First-principles data

We ran PBEsol on monoclinic Cu2PbO2 (C2/c, #15) (+3.38% shear deformation between [001] and [010]) (remark: doubtful) and found that its hole conductivity effective mass (directional harmonic mean) is 1.352 m₀. We ran RPBE on tetragonal magnesium oxide (P42/mnm, #136) and found that its me* is 0.38 m₀. We ran PW91 on an isolated sheet of tin disulfide and found that its me* is 0.39 m₀. When monoclinic BiFe2SbO6 (Cm, #8) is calculated with PET-OMat-S (machine-learned potential), the volume is 14 Å3/atom. When RuNiSi2 (P4/mmm) (at 6 GPa) is calculated with PBE, the wavenumber of the lowest-lying optical phonon at the Brillouin zone centre (negative if imaginary) is 136.6 cm⁻¹. We ran r2SCAN on fluorite cadmium fluoride and found that its Hill-averaged Poisson ratio is 0.361, its polycrystalline P-wave velocity is 5.050 km s⁻¹, its polycrystalline transverse sound velocity is 2.355 km s⁻¹ and its Debye temperature (elastic) is 334.5 K. Experiment gives it a Poisson's ratio of 0.358 (fluorite, 295 K, Hill average of single-crystal constants, ultrasonic pulse), a longitudinal speed of sound of 4.838 km/s (fluorite, 295 K, Hill average of single-crystal constants, ultrasonic pulse), a transverse speed of sound of 2.26 km/s (fluorite, 295 K, Hill average of single-crystal constants, ultrasonic pulse) and a Debye temperature of 317 K (CaF2 type, 298 K, diffraction, X-ray Debye-Waller factors). We ran PBEsol on rutile hafnium oxide (-0.8% equibiaxial strain in (001)) (remark: without LO-TO splitting) and found that its highest optical phonon frequency at Γ is 813 cm⁻¹. Experiment gives unstrained HfO2 (P21/c) a highest zone-centre phonon of 773 cm⁻¹ (Raman scattering). We ran HSE06@PBE on YInN2 (R-3m) and found that its calculated electronic band gap is 2.5 eV. When monoclinic ZrTi5N6 (C2/m, #12) is calculated with PBEsol, the density of states N(E) averaged over approximately EF ± 0.4 eV is 0.408 states/eV per atom. We ran rVV10 on trigonal ordered W0.5Mo0.5Te2 (P-3m1, #164) and found that its G_VRH is 27.73 GPa, its Young's modulus (Voigt–Reuss–Hill average) is 67.74 GPa, its c11 is 117.3 GPa, its c12 is 28.83 GPa and its c13 is 14.31 GPa. We ran revPBE on PdAu (R-3m) (remark: doubtful) and found that its density of states N(E) averaged over approximately EF ± 0.2 eV is 0.628 states/eV per atom. We ran r2SCAN on monoclinic ZrSi3O8 (P2/m, #10) and found that its volume is 9 Å3/atom. We ran PBE+D3(BJ) on InGaSe2 (R3m) and found that its length of lattice vector a is 3.894 Å, its c-axis lattice parameter is 24.34 Å, its calculated density is 5.338 g/cc, its nearest-neighbor distance averaged over all atoms is 2.570 Å, its shortest In nearest-neighbour distance is 2.616 Å and its maximum first-shell In–neighbour separation r_max is 2.628 Å. When trigonal TiMo2CN2 (P-3m1, #164) is calculated with PET-OMat-S (machine-learned potential), the volume is 10 Å3/atom. We ran PET-MAD-S 1.6 (machine-learned potential) on monoclinic ordered Cd0.6Zn0.4S0.6Se0.4 (Cm, #8) and found that its volume is 24 Å3/atom. When Cd2Mg3O5 (I-4m2) is calculated with PBE (remark: doubtful: it includes the strain energy of another functional's geometry), the formation energy per atom is -1.9 eV/atom.